First-principles data

MEAM (force field) run on MnFeCo3Ni3 intermetallic [R-3m], -0.8% biaxial strain in the (0001) plane finished: cell volume per atom = 11.1 Å³/atom
PBE+D3(BJ) run on CaNa2H2Cl2 [P4/mmm] finished: cell volume per atom = 22.5 Å³/atom
PBE+D3 run on Cd2SeTe [P3m1], +1.5% biaxial strain in the (0001) plane finished: cell volume per atom = 32.2 Å³/atom
MACE-MPA-0+D3(BJ) (machine-learned potential) run on barium strontium hafnium oxide (BaSrHf2O6) [Imm2] finished: cell volume per atom = 14.2 Å³/atom
optB88-vdW run on pyrite-type CdS2 [Pa-3], +3% uniaxial strain along [111] finished: cell volume per atom = 22.1 Å³/atom
PBE run on Ni4AuCuSn2 [R-3m] finished: cell volume per atom = 14.2 Å³/atom
r2SCAN run on Ga4TeSeS2 [Fmm2], -1% uniaxial strain along [001] finished: cell volume per atom = 24.5 Å³/atom
LDA run on ZrHfCN [R3m] finished: cell volume per atom = 11.8 Å³/atom
PET-OMAD-S (machine-learned potential) run on WTiO4 [Cmmm], +1.5% uniaxial strain along [001] finished: cell volume per atom = 10.8 Å³/atom
LDA run on WMo3Se8 [P-6m2] finished: cell volume per atom = 19.6 Å³/atom
MACE-MPA-0 (machine-learned potential) run on AgHP2O6 [R32] finished: cell volume per atom = 8.4 Å³/atom
PBEsol run on ZrCo3B2 [P6/mmm] finished: cell volume per atom = 10.0 Å³/atom; vs experimental value: volume = 10.39 Å³/atom (diffraction)
rev-vdW-DF2 run on titanium rhenium telluride (TiReTe4) [P-6m2] finished: cell volume per atom = 26.3 Å³/atom
revPBE run on Cd2K4CS2 [P4/mmm], at 2 GPa finished: cell volume per atom = 26.8 Å³/atom
PBEsol run on eta-InCu2 finished: cell volume per atom = 14.7 Å³/atom
r2SCAN run on Li6O2ClBr [P4/mmm], +1% biaxial strain in the (001) plane finished: cell volume per atom = 12.0 Å³/atom
LDA run on AlInO3 [R3c], -1.5% uniaxial strain along [11-20] finished: cell volume per atom = 9.8 Å³/atom
r2SCAN run on magnesium cadmium sulfide (MgCd2S3) [P63mc], at 1.5 GPa finished: cell volume per atom = 23.9 Å³/atom
PBEsol run on Co6CuAl intermetallic [P4/mmm] finished: cell volume per atom = 10.8 Å³/atom
Tersoff (force field) run on GeSi2 [I-4m2], -1% uniaxial strain along [001] finished: cell volume per atom = 20.8 Å³/atom
r²SCAN+D4 run on rock-salt SiC [Fm-3m] finished: cell volume per atom = 8.1 Å³/atom; vs experimental value: SiC (24-layer polytype, R3m): volume = 10.37 Å³/atom (diffraction)
PET-OMat-S (machine-learned potential) run on ZnGeN2 (zinc germanium nitride) [Ima2], at 15 GPa finished: cell volume per atom = 11.5 Å³/atom; vs experimental value: ZnGeN2 (Pna21) at ambient pressure: volume = 11.40 Å³/atom (diffraction)
GFN1-xTB (tight binding) run on Ge7Si [P3m1] finished: cell volume per atom = 24.0 Å³/atom
PBE+D3(BJ) run on hafnium zirconium sulfide (Hf3ZrS8) [C2/m] finished: cell volume per atom = 21.6 Å³/atom
PBE run on Cd2BiAsTe6 [P31m] finished: cell volume per atom = 32.6 Å³/atom
PBE run on Ag2LiCl2Br [P3m1] finished: cell volume per atom = 21.8 Å³/atom
PBEsol run on GeSi3O8 [C2] finished: cell volume per atom = 14.8 Å³/atom
GFN1-xTB (tight binding) run on GeBi4Te7 [P-3m1], -0.5% uniaxial strain along [0001] finished: cell volume per atom = 28.9 Å³/atom
PBE run on Mg2AuAgZn2 intermetallic [P-6m2] finished: cell volume per atom = 17.7 Å³/atom
PET-OMat-S (machine-learned potential) run on MgSnO3 (magnesium metastannate) [R3c], -2% uniaxial strain along [0001] finished: cell volume per atom = 11.5 Å³/atom
MACE-MPA-0 (machine-learned potential) run on hafnium tungsten oxide (HfWO5) [C2], +2.4% biaxial strain in the (100) plane finished: cell volume per atom = 13.1 Å³/atom
r2SCAN run on magnesium cadmium zinc oxide (Mg2CdZnO4) [P3m1], P3m1 order with 20% unlike pairs finished: cell volume per atom = 12.9 Å³/atom